DFT results

compound, space group, method, modulus of rigidity (G) [GPa], Young's modulus [GPa], observed
triclinic Mo1 Ni2 O15 V4, No. 2, r²SCAN+U+rVV10, 50, 124, -
ZnMo2O4, C2/c, r²SCAN, 77, 203, -
tetragonal Cs1 Hf6 Si10 Te2, No. 115, r²SCAN+rVV10, 69, 168, -
NaTcO3, Pnma, r²SCAN, 96, 236, -
orthorhombic Cs1 La1 Te3 Zn1, No. 63, r²SCAN+rVV10, 11, 27, -
tetragonal Ca1 O8 P2 Th1, No. 119, r²SCAN, 49, 132, -
monoclinic Ge1 O5 S1, No. 15, r²SCAN, 58, 146, -
orthorhombic Ge3 Te1 Th2, No. 40, r²SCAN, 44, 113, -
monoclinic Ag1 Cu1 O2, No. 12, r²SCAN+U+rVV10, 21, 57, -
Mn4Co5Sb4, I4/m, r²SCAN, 27, 70, -
trigonal Cd7 Cl12 F6 Pb1, No. 149, r²SCAN, 8, 20, -
orthorhombic Al19 Sc4 Ti3 Zr2, No. 47, r²SCAN, 80, 190, -
tetragonal Cu2 Ni4 Pb1 V1, No. 119, r²SCAN, 33, 89, -
Hg2Mn3O8, C2/m, r²SCAN+U, 38, 104, -
orthorhombic Be2 Cu1 Ga1 Te4, No. 31, r²SCAN+rVV10, 34, 87, -
Ba2CoSbO6, P-6m2, r²SCAN+U, 69, 172, -
hexagonal Mo1 O3, No. 173, r²SCAN, 38, 88, -
tetragonal Fe4 Hf1 Si2 Zr1, No. 123, GGA-PBEsol, 119, 304, -
rhombohedral Ge1 Mg3 Te1, No. 166, r²SCAN+rVV10, 19, 47, -
tetragonal Ga3 Mn1, No. 136, r²SCAN, 58, 140, -
monoclinic Se3 Zr2, No. 12, r²SCAN, 42, 106, -
tetragonal F2 La2 O4 Te1 Y2, No. 139, r²SCAN, 44, 115, -
trigonal Na1 P15 Si9 W4, No. 164, r²SCAN+rVV10, 30, 75, -
tetragonal La1 Sb2 Se1, No. 129, r²SCAN+rVV10, 27, 70, -
monoclinic Co1 Ni2 S2 Sn2, No. 12, r²SCAN, 50, 125, -
Al3TaN4, P63mc, r²SCAN, 135, 341, -
KNa3Ga4Te8, P21, r²SCAN, 9, 23, -
Tl3Hf7TaSb4S24, P312, r²SCAN, 15, 37, -
rhombohedral As1 Ba4 Br1 Te2, No. 166, r²SCAN+rVV10, 14, 36, -
tetragonal O6 Ru2 Ta1, No. 136, r²SCAN, 94, 251, -
tetragonal Bi1 Nb3, No. 129, r²SCAN, 23, 62, -
rhombohedral Ge1 Te1, No. 166, r²SCAN, 16, 38, "Ge1 Te1 (R3m): shear modulus 20 GPa (resonant ultrasound spectroscopy at room temperature), Young's modulus 50.9 GPa (resonant ultrasound spectroscopy at room temperature)"